1. HfBa$_{2}$STe$_{2}$Se (space group #71), biaxially strained by +1.6% in the (010) plane: HSE06 hybrid DFT volume 33.1 Å^3/atom
2. GaCoCrEr$_{6}$ (space group #71): GGA-PBE volume 24.0 Å^3/atom
3. CuNi$_{2}$Pd$_{4}$Co (space group #99), biaxially strained by +2% in the (001) plane: EAM (force field) volume 13.3 Å^3/atom
4. Mo$_{2}$MgCaN$_{6}$ (space group #1): r2SCAN meta-GGA volume 14.0 Å^3/atom
5. HfSe (space group #194): r2SCAN meta-GGA volume 19.1 Å^3/atom
6. CoCuLaP$_{2}$ (space group #119): WC volume 15.5 Å^3/atom
7. PbCuHf (space group #194): HSE06 hybrid DFT volume 19.2 Å^3/atom
8. MgIr2CoC (space group P4/mmm): MS2 volume 12.6 Å^3/atom
9. BiAlRbH (space group #156): HSE06 hybrid DFT volume 28.3 Å^3/atom
10. 8H-SiC, biaxially strained by -2.4% in the (11$\bar{2}$0) plane: HSE06 hybrid DFT volume 9.9 Å^3/atom; vs measured: unstrained SiC (8-layer polytype, P63mc): volume 10.34 Å³/atom (diffraction)
11. Cu$_{5}$Au (space group #59), -0.75% axial strain in the [001] direction: r2SCAN meta-GGA volume 12.5 Å^3/atom
12. pyrite-type SiO$_{2}$: non-SCC DFTB (tight binding) volume 7.0 Å^3/atom; vs measured: SiO2 (P3221): volume 12.55 Å³/atom (diffraction)
13. A15 Mo3Si (space group Pm-3n), +3% biaxial strain in the (001) plane: revTPSS volume 15.2 Å^3/atom; vs measured: unstrained Mo3Si (Pm-3n): volume 14.61 Å³/atom (diffraction)
14. SrRaSTe (space group #11), ordered, space group Pm, 50% unlike pairs: PET-MAD-S 1.6 (machine-learned potential) volume 36.4 Å^3/atom
15. W$_{2}$NiCoP$_{4}$ (space group #164), under 3 GPa: PET-OMat-S (machine-learned potential) volume 13.2 Å^3/atom
16. ZrNaPO$_{5}$ (space group #15), biaxially strained by +2.4% in the (001) plane: r2SCAN meta-GGA volume 13.2 Å^3/atom
17. trirutile VTa$_{2}$O$_{6}$: HSE06 hybrid DFT (remark: not the ground state) volume 11.6 Å^3/atom; vs measured: volume 11.05 Å³/atom (diffraction)
18. Mg2Cd3SeSTe3 (space group C2221, orthorhombic): GGA-PBEsol volume 30.4 Å^3/atom
19. Cu2ZnGeS3Te (space group P1): PET-OMat-S+D3(BJ) (machine-learned potential) volume 20.1 Å^3/atom
20. ZrMoV$_{2}$N$_{4}$ (space group #187): HSE06 hybrid DFT volume 9.7 Å^3/atom
21. CeAgCd2 (space group Fm-3m, cubic): GGA-PBEsol volume 22.1 Å^3/atom
22. Fe$_{2}$P$_{2}$O$_{7}$ (space group #12), +0.5% axial strain in the [010] direction: MACE-MPA-0 (machine-learned potential) (remark: doubtful: it relaxed to a cell whose proportions differ from the given one's by over 8%) volume 11.5 Å^3/atom; vs measured: unstrained Fe2P2O7 (P21/c): volume 10.37 Å³/atom (296 K, diffraction)
23. NCl (space group #2): rev-vdW-DF2 (remark: doubtful) volume 23.6 Å^3/atom
24. HfCl$_{4}$ (space group #13), biaxially strained by +2% in the (001) plane: PET-MAD-S 1.6+D3(BJ) (machine-learned potential) volume 28.1 Å^3/atom; vs measured: unstrained HfCl4 (P2/c): volume 27.35 Å³/atom (diffraction)
25. BaSr2Ti3O9 (space group P-3m1), +2.4% biaxial strain in the (0001) plane: rigid-ion Morse (force field) volume 12.8 Å^3/atom
26. GaV$_{2}$S$_{4}$ (space group #227): MACE-MPA-0 (machine-learned potential) (remark: not the ground state) volume 18.2 Å^3/atom
27. Sc$_{3}$C$_{2}$Ge (space group #194), biaxially strained by -1.5% in the (11$\bar{2}$0) plane: r2SCAN meta-GGA volume 15.3 Å^3/atom
28. GaAlMo$_{4}$W$_{2}$ (space group #2), Pmmm ordering: SevenNet-0 (machine-learned potential) volume 15.5 Å^3/atom
29. SnZrSr$_{2}$O$_{6}$ (space group #225): MACE-MPA-0 (machine-learned potential) volume 14.3 Å^3/atom
30. ZrY$_{4}$N$_{5}$ (space group #87): GGA-PBEsol volume 13.7 Å^3/atom
31. MgCu$_{3}$ (space group #221): EAM (force field) volume 14.8 Å^3/atom
32. ZrCu$_{2}$Cs$_{2}$Te$_{4}$ (space group #21), biaxially strained by -0.75% in the (001) plane: WC volume 31.4 Å^3/atom